r2SCAN meta-GGA run on Mg2SnSiO6 [R3, rhombohedral], +1.5% biaxial strain in the (0001) plane finished: E(ε) − E(0) = 6.223 meV per atom, average of the two in-plane principal stresses (tension taken as positive) = 6.677 GPa
DFT-LDA run on BAs [P63/mmc, hexagonal], +3% biaxial strain in the (0001) plane, other dimensions held (remark: without LO-TO splitting) finished: maximum zone-center phonon frequency (no LO-TO splitting) = 753 cm-1; vs measured: unstrained BAs (zinc blende, F-43m): highest zone-centre phonon 697.7 cm⁻¹ (single crystal, Raman spectroscopy)
DFT (PBE) run on Cs5RbBr6 [P2/m, monoclinic], -1.6% uniaxial strain along [100] finished: electron effective mass m* = 0.33 m0
DFT (PBEsol) run on PbFe2SnO6 [P4/mmm, tetragonal], at 1.5 GPa finished: lattice parameter a = 3.792 Å, lattice parameter c = 7.574 Å, density = 8.137 g cm⁻³, average nearest-neighbor distance = 2.043 Å, average distance from the Fe site to its 6 nearest neighbors = 1.896 Å
DFT (PBE) run on Ta3Ru5B2 [P4/mbm, tetragonal], -2.4% uniaxial strain along [110] (remark: doubtful: the k-mesh, or the interpolation on it, may be too coarse) finished: mean atomic volume = 13.3 A^3/atom
EAM (force field) run on CoCuAl [P3m1, trigonal] (remark: doubtful: it relaxed to a cell whose proportions differ from the given one's by over 8%) finished: modulus of rigidity (Hill average) = 30.16 GPa, E_Hill = 80.68 GPa, single-crystal elastic constant C11 = 133.7 GPa, single-crystal elastic constant C12 = 60.82 GPa, single-crystal elastic constant C13 = 49.48 GPa, single-crystal elastic constant C33 = 159.0 GPa
SevenNet-0 (machine-learned potential) run on La4PO4Cl [C2/m, monoclinic] finished: incompressibility = 49 GPa
r2SCAN meta-GGA run on Zn4SSeTe2 [P-42m, tetragonal] finished: mean atomic volume = 24.5 A^3/atom
DFT (PBEsol) run on Sn2NBr, atomically thin sheet finished: electron affinity χ = 4.79 eV
SevenNet-0 (machine-learned potential) run on Ni3Sn2Sb2 [C2/m, monoclinic], +1.5% shear strain between [010] and [100] finished: E(ε) − E(0) = 0.226 meV per atom, τ_shear = 0.256 GPa
PET-OMat-S+D3(BJ) (machine-learned potential) run on Zn5S3Se2 [R3m, rhombohedral], +1.5% shear strain between [0001] and [1-100] finished: E(ε) − E(0) = 0.367 meV per atom, τ_shear = 0.381 GPa
DFT (PBE) run on L12 Ag3In (remark: doubtful) finished: average Fermi velocity = 12.65 10⁵ m/s
PET-OMAD-S (machine-learned potential) run on BaPt2S3 [P41212, tetragonal], +1.6% biaxial strain in the (001) plane finished: E(ε) − E(0) = 3.002 meV per atom, average of the two in-plane principal stresses (tension taken as positive) = 1.273 GPa
EAM (force field) run on Fe9PtPdNi [Amm2, orthorhombic] finished: modulus of rigidity (Hill average) = 37.55 GPa, E_Hill = 103.2 GPa, Poisson's ratio ν_H in the Hill approximation = 0.374, v_L (polycrystal) = 4.343 km/s, aggregate shear-wave velocity V_S = 1.947 km/s, θ_D from elastic constants = 285.2 K
MACE-MPA-0 (machine-learned potential) run on LuYAl2O6 [P4/mmm, tetragonal] finished: mean atomic volume = 10.0 A^3/atom
HSE06 hybrid DFT run on ZrSi3O8 [P3m1, trigonal], on the lattice of TiSi3O8 finished: calculated bandgap energy = 6.13 eV